With GGA-PBEsol, we obtain for Pb5CdS3Te3 (P3m1, no. 156) a ΔHf of -0.42 eV per atom. Calculations on C18H10F2N2O4 (P-1) (at 2 GPa) with vdW-DF3-opt1 yield a volume of 8.8 A^3/atom. Experimentally, C18H10F2N2O4 (P-1) at ambient pressure has a volume of 10.92 Å³/atom (293 K, diffraction). Calculations on W3Mo4 (Fmm2, no. 42) (at 6 GPa) with r²SCAN yield a volume of 15.5 A^3/atom. With PET-OMat-S (machine-learned potential), we obtain for Au5In2Sn (I4/mmm, no. 139) an elastic stiffness c11 of 72.39 GPa, an elastic stiffness c12 of 65.47 GPa, an elastic stiffness c13 of 69.92 GPa, an elastic stiffness c33 of 152.7 GPa and an elastic stiffness c44 of 7.49 GPa. With rev-vdW-DF2, we obtain for Au2GeSe3 (Cmc21) (-1.5% biaxial strain in the (100) plane) an average electron effective mass of 0.30 m₀. Calculations on CdCr2SnO6 (R3, no. 146) with HSE yield a ΔHf of -1.85 eV per atom. Calculations on W2CrSe4Te2 (P3m1) (-0.75% biaxial strain in the (0001) plane) with evGW@r2SCAN yield a calculated electronic band gap of 0.77 eV. Calculations on MgZrTe2 (P63/mmc, no. 194) (at 0.5 GPa) with r²SCAN yield a directionally averaged hole effective mass (harmonic mean) of 0.662 m₀.